* CrB-type AlZr: PBEsol (remark: without LO-TO splitting) top zone-centre optical mode 391 cm⁻¹
* AsCa2PS6 [R3], +1% biaxial strain in the (0001) plane: HSE06+D3 (remark: without LO-TO splitting) top zone-centre optical mode 582 cm⁻¹
* Li2O4RhSc [P2/m]: SevenNet-l3i5 (machine-learned potential) (remark: without LO-TO splitting) top zone-centre optical mode 513 cm⁻¹
* In3P2As [C222]: GFN1-xTB (tight binding) (remark: without LO-TO splitting) top zone-centre optical mode 337 cm⁻¹
* H6NaOsY [F-43m], at 8 GPa: PET-OMat-S (machine-learned potential) (remark: without LO-TO splitting) top zone-centre optical mode 1955 cm⁻¹
* Ag2PbSSiTe3 [Cm]: HSE06 (remark: without LO-TO splitting) top zone-centre optical mode 491 cm⁻¹
* CdI6RhTl [P312]: PBEsol (remark: without LO-TO splitting) top zone-centre optical mode 206 cm⁻¹
* AgF8LaSr2 [I4/mmm], on the lattice of Ca2LaAgF8: r²SCAN (remark: without LO-TO splitting) top zone-centre optical mode 441 cm⁻¹
* Ag3CuNi [Cm], at 8 GPa: PBEsol (remark: without LO-TO splitting) top zone-centre optical mode 228 cm⁻¹
* In2Mg6Pt [P-62m]: PBEsol (remark: without LO-TO splitting) top zone-centre optical mode 261 cm⁻¹
* AlLaSe2 [P2_1], on the lattice of LaGaSe2: PBE0 (remark: without LO-TO splitting) top zone-centre optical mode 323 cm⁻¹
* PtRhVW [Pmmm]: HSE06 (remark: without LO-TO splitting) top zone-centre optical mode 244 cm⁻¹
* α-CdO4S [Pmn2_1], at 2 GPa: r²SCAN (remark: without LO-TO splitting) top zone-centre optical mode 1120 cm⁻¹
* atokite (Pd3Sn), +3.6% biaxial strain in the (001) plane, other dimensions held: PBEsol (remark: without LO-TO splitting) top zone-centre optical mode 177 cm⁻¹
* AsFe2PSr [I4mm]: r²SCAN (remark: without LO-TO splitting) top zone-centre optical mode 420 cm⁻¹
* AlBa4Mg [P4/mmm], on the lattice of Ba4MgIn: PBEsol (remark: without LO-TO splitting) top zone-centre optical mode 161 cm⁻¹
* RbS2Y [P6_3/mmc]: HSE06 (remark: without LO-TO splitting) top zone-centre optical mode 315 cm⁻¹
* L12 NbRu3, -2.4% biaxial strain in the (111) plane, other dimensions held: PET-OMat-S (machine-learned potential) (remark: without LO-TO splitting) top zone-centre optical mode 234 cm⁻¹
* AuMgSe4Zn2 [I-42m], +2.4% biaxial strain in the (001) plane: HSE06 (remark: without LO-TO splitting) top zone-centre optical mode 264 cm⁻¹
* ordered Cd0.25Zn0.75O [P-4m2], +0.5% uniaxial strain along [001]: HSE06 (remark: without LO-TO splitting) top zone-centre optical mode 550 cm⁻¹
* NbRh [P4/mmm], +2.4% shear strain between [100] and [001]: CHGNet 0.3.0 (machine-learned potential) (remark: without LO-TO splitting) top zone-centre optical mode 148 cm⁻¹
* POF [P21]: rVV10 (remark: without LO-TO splitting) top zone-centre optical mode 862 cm⁻¹
* GaHf3Ni2 [P4/mmm]: HSE06 (remark: without LO-TO splitting) top zone-centre optical mode 186 cm⁻¹
* SnBi2Se2Te2 [R3m], +1.6% biaxial strain in the (0001) plane: GFN1-xTB (tight binding) (remark: without LO-TO splitting) top zone-centre optical mode 197 cm⁻¹
* O2Ti(B) [C2/m], +1.5% shear strain between [001] and [010]: PBEsol (remark: without LO-TO splitting) top zone-centre optical mode 836 cm⁻¹; vs observed: TiO2 (C2/m): highest zone-centre phonon = 857 cm⁻¹ (nanostructure, Raman spectroscopy)
* YScCu2Ga2 [P-3m1], at 3 GPa: PBEsol (remark: without LO-TO splitting) top zone-centre optical mode 254 cm⁻¹
* AgAuGa2Se4 [I-4]: PET-OMat-S (machine-learned potential) (remark: without LO-TO splitting) top zone-centre optical mode 222 cm⁻¹
* ordered AlI0.5Br0.5 [C2/m], on the lattice of Ga2IBr: PET-OMat-S+D3(BJ) (machine-learned potential) (remark: without LO-TO splitting) top zone-centre optical mode 513 cm⁻¹
* ordered Sn0.6Si0.4 [Imm2]: GFN1-xTB (tight binding) (remark: without LO-TO splitting) top zone-centre optical mode 426 cm⁻¹
* orthorhombic NiGe [Pnma], -2% uniaxial strain along [001]: PET-OMAD-S (machine-learned potential) (remark: without LO-TO splitting) top zone-centre optical mode 280 cm⁻¹
* Heusler Cu2InSc, -1% biaxial strain in the (001) plane: CHGNet 0.3.0 (machine-learned potential) (remark: without LO-TO splitting) top zone-centre optical mode 157 cm⁻¹
* Br6In2KSc [R3]: r²SCAN (remark: without LO-TO splitting) top zone-centre optical mode 226 cm⁻¹